Computed values

Q: What does GGA-PBE give for Mo2Ti2CN3 [P3m1, #156]?
A: The magnetization M is 0.1 Bohr magnetons per atom.

Task: estimate the GGA-PBE result for PZT 50/50 (Pb2ZrTiO6) [Cm, #8].
Answer: K0 101 GPa
When PbZr0.5Ti0.5O3 (alloy) is measured, the bulk modulus is 76 GPa (ceramic, sample possibly porous).

Q: What does DFT-LDA give for Ga2Se2Te [R-3m, #166]?
A: The K0 is 50 GPa.

Q: What does GGA-PBEsol give for HfAlC2 [P4/mmm, #123]?
A: The unit cell dimension a is 3.186 Å, the unit-cell edge length c is 4.437 Å, the ρ is 8.463 g/cm3 and the mean NN distance is 2.219 Å.

Task: estimate the PET-OMat-S (machine-learned potential) result for HfWNb2Si4 [Pm].
Answer: K0 183 GPa

Task: estimate the DFT-LDA result for trigonal Se [P3221].
Answer: calculated minimum direct energy gap 0.930 eV
Experiment gives it a smallest direct gap of 1.95 eV (at an unstated temperature).

Task: estimate the GGA-PBEsol result for lead (Pb) [Fm-3m, #225].
Answer: ρ 11.51 g/cm3, mean NN distance 3.484 Å, unit cell dimension a 4.927 Å and average distance from the Pb site to its 12 nearest neighbors 3.484 Å
Experimentally, Pb (Fm-3m) has a density of 11.35 g/cm³ (rolled) and a = 4.95 Å (cF4, 298 K).

Q: What does optB86b-vdW+U give for GdTlSeTe [R3m, #160]?
A: The magnetization M is 1.8 Bohr magnetons per atom.

Task: estimate the PBE+U result for Sc2Fe4O9 [P21/c].
Answer: average volume per atom 12 Å^3/atom

Task: estimate the GGA-PBEsol result for FeNiB2 [Amm2, #38] (uniaxial strain ε = +1% along [010]).
Answer: calculated electronic band gap 0.0 eV

Task: estimate the PW91 result for a 2D sheet of TiSnSe4 (-1.5% equibiaxial in-plane strain).
Answer: density of electronic states g(E) within roughly 0.2 eV on either side of the Fermi level 0.211 states/eV per atom

Task: estimate the TPSS result for indium nitride (InN) [F-43m, #216].
Answer: average volume per atom 16 Å^3/atom
In experiments on InN (P63mc), the volume is 15.39 Å³/atom (diffraction).

Q: What does GGA-PBE give for orthorhombic tridymite (silica) [C2221, #20] (+2% (100) biaxial strain)?
A: The unit cell dimension a is 5.103 Å, the unit cell dimension b is 9.102 Å, the unit-cell edge length c is 8.553 Å, the ρ is 2.009 g/cm3, the mean NN distance is 1.623 Å and the shortest Si–neighbor distance in the first coordination shell is 1.621 Å.
When SiO2 (C2221) is measured, a = 5.034, b = 8.755, c = 8.212 Å (diffraction, on the paper's own axes). When unstrained SiO2 (α-tridymite, C2221) is measured, the density is 2.26 g/cm³ (natural mineral).

Q: What does MACE-MPA-0 (machine-learned potential) give for calcium zirconate (CaZrO3) [Cm, #8] (-2.4% (010) biaxial strain)?
A: The total energy per atom referenced to zero strain is 9.325 meV per atom and the average in-plane stress (tensile positive) is -5.058 GPa.

Q: What does GGA-PBE give for Ag2InGaTe4 [C2, #5]?
A: The unit cell dimension a is 9.169 Å, the unit cell dimension b is 12.68 Å, the unit-cell edge length c is 6.483 Å, the ρ is 5.674 g/cm3 and the mean NN distance is 2.736 Å.

Task: estimate the RPBE result for Fe3Co2Ni7 [P-4m2].
Answer: calculated electronic band gap 0.0 eV